crystal & symmetry & system & experimental value & theory & remark & result \\
\hline
indium sulphide (In$_2$S$_3$) & R$\bar{3}$c, No. 167 & [0001] axis strained uniaxially by +0.75% & unstrained In2S3 (I41/amd): density 4.63 g/cm³; unstrained In2S3 (R-3c): a = 6.561, c = 17.57 Å (diffraction) & hybrid DFT (HSE06) & - & cell length a 6.573 Å; c-axis length 17.80 Å; density 4.875 g/cc; nearest-neighbor distance averaged over all atoms 2.562 Å; shortest S–X distance (X in the first shell) 2.562 Å; maximum first-shell bond length around sulfur 2.709 Å \\
Mg$_4$Zn$_3$O$_7$ & R$\bar{3}$m, No. 166 & - & - & DFT (PBEsol) & - & ΔH$_f$ -2.21 eV/atom \\
Fe$_3$SnTe$_2$ & P6$_3$/mmc, No. 194 & - & - & rVV10 & - & near-Fermi-level density of states (DOS, window half-width ≈ 0.4 eV) 0.760 states/eV per atom; DOS spin polarization near E$_F$ -18.89 %; G$_{VRH}$ 21.41 GPa; VRH-averaged elastic modulus E 56.17 GPa; single-crystal elastic constant C11 131.1 GPa; single-crystal elastic constant C12 85.03 GPa \\
sodium metaantimonate (NaSbO$_3$) & Cmcm, No. 63 & [010] axis strained uniaxially by -1% & - & DFT (r2SCAN) & - & m$_e$* 0.44 m0 \\
Pb$_2$NiF$_6$ & P$\bar{3}$m1, No. 164 & fixed Ba$_2$NiF$_6$ cell & - & hybrid DFT (HSE06) & - & computed VBM–CBM gap 5.22 eV \\
Ti$_4$FeNi$_3$ & P4/mmm, No. 123 & fixed Ti$_4$FePd$_3$ cell & - & DFT (r2SCAN) & - & nearest-neighbor distance averaged over all atoms 2.679 Å; mean Ni-site bond distance (CN = 12) 2.789 Å \\
K$_3$TaSe$_4$ & I$\bar{4}$2m, No. 121 & - & - & DFT-LDA & - & ΔH$_f$ -1.04 eV/atom \\
hexagonal CeCo3B2 & P6/mmm, No. 191 & +1% isotropic strain within the (0001) plane & - & DFT (r2SCAN) & - & (0001) out-of-plane strain -1.149 % \\
C$_4$H$_5$N$_2$O$_3$P & P2$_1$/c, No. 14 & - & - & rVV10 & - & m$_e$* 2.97 m0 \\
Lu$_2$Co$_3$NiSi$_4$ & Ibam, No. 72 & Ibam ordering, 50% unlike pairs & - & DFT (r2SCAN) & - & near-Fermi-level density of states (DOS, window half-width ≈ 0.4 eV) 0.576 states/eV per atom; configurational energy (C222 ordering taken as zero) 1.497 meV atom⁻¹ \\
ordered Hg$_{0.5}$Mg$_{0.5}$Te & P3m1, No. 156 & - & - & PET-OMat-S (machine-learned potential) & - & G$_{VRH}$ 12.63 GPa; VRH-averaged elastic modulus E 33.71 GPa; single-crystal elastic constant C11 52.78 GPa; single-crystal elastic constant C12 29.16 GPa; single-crystal elastic constant C13 20.44 GPa; single-crystal elastic constant C33 59.06 GPa \\
AgCu$_4$CoSn$_2$ & Pmm2, No. 25 & +1% equibiaxial strain in (010) & - & DFT (PBEsol) & doubtful & near-Fermi-level density of states (DOS, window half-width ≈ 0.2 eV) 0.550 states/eV per atom; DOS spin polarization near E$_F$ -23.57 %; maximum local spin moment 0.552 μB; strain energy E$_s$ 1.699 meV atom⁻¹ \\
CoGaO$_3$ & P6$_3$/mmc, No. 194 & - & - & DFT (PBEsol) & - & m$_e$* 2.24 m0 \\
CrRuP & Pnma & +2.4% biaxial strain in the (001) plane & - & MN12-SX & - & computed VBM–CBM gap 0.30 eV \\
La4PdAg3 & Pmm2 & -0.75% biaxial strain in the (001) plane & - & hybrid DFT (HSE06) & - & volume per atom 28.3 Å³/atom \\
AuCuFe$_2$O$_4$ & P$\bar{6}$m2, No. 187 & - & - & DFT-LDA & - & magnetization M 0.88 μB/atom \\